Simulation summary

According to PBE+D3(BJ), niobium diarsenide (#139) has a formation energy from the elements of -0.47 eV per atom. According to DFT-PBEsol, NaGaZr₂O₆ (#123) has a formation energy from the elements of -2.24 eV per atom. According to DFT-PBE, TaRu₂Co (#123) has a formation energy from the elements of -0.19 eV per atom. According to DFT-PBE, Ge8S3Se5 (C2/m) has a formation energy from the elements of -0.22 eV per atom. According to DFT-PBEsol, CrMoO6 (P4mm) has a formation energy from the elements of -1.75 eV per atom. According to WC, M'-yttrium tantalate (Pc before optimization) (remark: doubtful: it includes the strain energy of another functional's geometry) has a formation energy from the elements of -3.34 eV per atom. As measured, it has a formation enthalpy of -2067 kJ/mol (M' monoclinic, powder, 298 K, oxide melt solution calorimetry with literature oxide enthalpies). According to PET-OMat-S (machine-learned potential), YAl₄N₅ (#166) has a formation energy from the elements of -1.19 eV per atom. According to DFT (LDA), Mn₂SnTiO₆ (#146) has a formation energy from the elements of -2.16 eV per atom. According to PBE+D3(BJ), pyrite-type RhSe2 (Pa-3) has a formation energy from the elements of -0.43 eV per atom. According to DFT-PBE, Ga₃Al₂As₃Sb₂ (#160) (remark: doubtful: it includes the strain energy of another functional's geometry) has a formation energy from the elements of -0.28 eV per atom. According to PBE+D3(BJ), MgZn₃Te₄ (#25) has a formation energy from the elements of -0.35 eV per atom. According to PBE+U, Rb₂GdAgCl₆ (#225) has a formation energy from the elements of -2.20 eV per atom. At the PBE+rVV10L level, δ′-Ti2N (I41/amd) (remark: doubtful: it includes the strain energy of another functional's geometry) shows a formation energy from the elements of -1.36 eV per atom. Measurements on Ti2N (P42/mnm) find a formation enthalpy of -397.4 kJ/mol (handbook value quoted as experimental). At the rSCAN level, KRbCd₂F₆ (#225) (remark: doubtful: it includes the strain energy of another functional's geometry) shows a formation energy from the elements of -2.69 eV per atom. According to DFT-PBE, ScY₂AlN₄ (#111) has a formation energy from the elements of -1.32 eV per atom. According to SevenNet-0 (machine-learned potential), scheelite-type silver pertechnetate has a formation energy from the elements of -1.10 eV per atom. At the PET-MAD-S 1.6 (machine-learned potential) level, In₆PAs₅ (#8) shows a formation energy from the elements of -0.38 eV per atom. At the SevenNet-l3i5 (machine-learned potential) level, Sc₂PbSnO₆ (#123) shows a formation energy from the elements of -1.24 eV per atom. At the DFT-PBEsol level, Mg₃Fe₃As₄ (#215) (remark: not the ground state) shows a formation energy from the elements of -0.11 eV per atom. At the MACE-MPA-0+D3(BJ) (machine-learned potential) level, HfSSe (#164) (P3̄m1 chemical order, 12% hetero-pairs) shows a formation energy from the elements of -1.53 eV per atom. At the DFT-PBEsol level, In₃AlS₄ (#121) shows a formation energy from the elements of -0.61 eV per atom. At the DFT-PBE level, Ti3IrSi4 (Pm) (remark: doubtful: it includes the strain energy of another functional's geometry) shows a formation energy from the elements of -0.62 eV per atom. According to PET-OMat-S (machine-learned potential), Al₂PN (#160) has a formation energy from the elements of -0.70 eV per atom. According to DFT-PBEsol, NaLiB₂F₈ (#38) has a formation energy from the elements of -2.95 eV per atom. At the DFT-r2SCAN level, barium stannate (#167) (remark: doubtful: it includes the strain energy of another functional's geometry) shows a formation energy from the elements of -2.50 eV per atom. At the MACE-MPA-0 (machine-learned potential) level, Pb₃Hf₂TiO₉ (#123) shows a formation energy from the elements of -2.61 eV per atom. According to DFT-PBE, Ba₂LaTaO₆ (#12) has a formation energy from the elements of -3.13 eV per atom. At the RPBE level, HfZr2GeS8 (Pmm2) (remark: doubtful: it includes the strain energy of another functional's geometry) shows a formation energy from the elements of -1.12 eV per atom. At the DFT-PBEsol level, K₂ZrWO₆ (#123) shows a formation energy from the elements of -2.53 eV per atom. At the DFT-PBEsol level, HfSn₃Se₈ (#115) shows a formation energy from the elements of -0.40 eV per atom. According to DFT-PBE, Cd₃SnTe₄ (#123) has a formation energy from the elements of -0.29 eV per atom. At the DFT-PBE level, MnRu₃ (#47) shows a formation energy from the elements of 0.09 eV per atom.